First-principles data

| Formula | Symmetry | Case | Functional | Remark | Result | observed |
|---|---|---|---|---|---|---|
| Sc2Ti3N4 | P-3m1 | - | BEEF-vdW | - | formation energy -1.60 eV atom⁻¹ | - |
| monoclinic Sr2ZnGa3 | Cm, monoclinic | - | GGA-PBEsol | - | average volume per atom 22.6 Å3/atom | - |
| tetragonal AgInSnTe4 | I-4, tetragonal | - | r²SCAN | - | average volume per atom 35.2 Å3/atom | - |
| 1T-MnO2 | P-3m1, trigonal | - | LAK | doubtful: it includes the strain energy of another functional's geometry | formation energy -1.99 eV atom⁻¹ | MnO2 (pyrolusite, P42/mnm): formation enthalpy -124.2 kcal/mol, or -1.795 eV/atom (298 K) |
| tetragonal BaPt2Cd2 | I4/mmm, tetragonal | P = 3 GPa | GGA-PBEsol | - | average volume per atom 22.2 Å3/atom | - |
| Bi4Se4I3Cl | Cm | - | DFT-LDA | - | formation energy -0.59 eV atom⁻¹ | - |
| hexagonal BaCdGe | P6_3/mmc, hexagonal | - | r2SCAN+rVV10 | - | calculated band-gap energy 0.00 eV | - |
| tetragonal Co3GeAl2 | P4/mmm, tetragonal | - | HSE | - | net magnetic moment μ 0.37 μB per atom | - |
| rhombohedral Sc2Cu2C | R-3m, rhombohedral | lattice fixed to that of Sc2Ag2C | GGA-PBEsol | - | ρλ along the c-axis 40.92 10⁻¹⁶ Ω m² | - |
| trigonal La3ScS6 | P3m1, trigonal | - | r²SCAN | - | average volume per atom 25.2 Å3/atom | - |
| rhombohedral Lu2Ru3Pt | R-3m, rhombohedral | - | SevenNet-0 (machine-learned potential) | - | formation energy -0.60 eV atom⁻¹ | - |
| Ag2In2SeS3 | C2 | +1.5% biaxial strain in the (001) plane, other dimensions held | SevenNet-l3i5 (machine-learned potential) | - | wavenumber of the lowest-lying optical phonon at the Brillouin zone centre (negative if imaginary) 36.75 cm^-1 | - |
| cubic TaNiGa | F-43m, cubic | (001) biaxial strain, ε = -1% | GGA-PBEsol | - | average volume per atom 15.1 Å3/atom | - |
| Hf2Mn3Fe | R-3m | +1% uniaxial strain along [0001] | GGA-PBEsol | - | lattice parameter a 4.807 Å; lattice parameter c 12.22 Å; crystal density 11.76 g/cc; mean nearest-neighbour (NN) spacing 2.554 Å; minimum first-shell distance around Mn 2.404 Å; largest Mn–ligand distance in the first coordination shell 2.465 Å | - |
| rhombohedral NaSnSb | R3m, rhombohedral | - | r²SCAN | - | crystal density 4.558 g/cc; mean nearest-neighbour (NN) spacing 3.034 Å; lattice parameter a 4.315 Å; lattice parameter c 17.86 Å; average nearest-neighbor distance at the 14-coordinate Na site 3.815 Å | - |
| MoNiAl2 | Fm-3m | +3% biaxial strain in the (001) plane | r²SCAN | - | average volume per atom 13.8 Å3/atom | - |
| triclinic Ba2CuAgO8 | P1, triclinic | - | DFT-LDA | - | calculated band-gap energy 0.72 eV | - |
| rhombohedral AlTe | R-3m, rhombohedral | (0001) biaxial strain, ε = +0.75% | r2SCANh | - | calculated band-gap energy 1.69 eV | - |
| Rb4KAgTe2H2 | I4/mmm | - | DFT-LDA | doubtful: the cell and its end members may not have kept one structure | ΔE_mix vs. P4/mmm Rb2KTeH and P4/mmm Rb2AgTeH -32.30 meV/atom | - |
| orthorhombic RbNa2H3 | Immm, orthorhombic | ε_[001] = -0.75%, uniaxial | PET-MAD-S 1.6 (machine-learned potential) | without LO-TO splitting | highest-frequency Γ mode without LO–TO splitting 908 cm^-1 | - |
| Mg2SnGeN4 | Pmn21 | - | GGA-PBEsol | without LO-TO splitting | highest-frequency Γ mode without LO–TO splitting 710 cm^-1 | - |
| L10 NiFe | - | - | MACE-MPA-0 (machine-learned potential) | - | average volume per atom 11.4 Å3/atom | volume 11.49 Å³/atom (diffraction) |
| Sb2Al3As5 | I-4m2 | at 3 GPa | HSE | - | average volume per atom 24.9 Å3/atom | - |
| monoclinic Co5Si | P2/m, monoclinic | - | AM05 | - | density of states within about 0.4 eV of the Fermi energy 1.345 states/eV per atom; spin polarisation in the vicinity of the Fermi level -52.27 %; maximum site-projected spin moment 1.339 μB | - |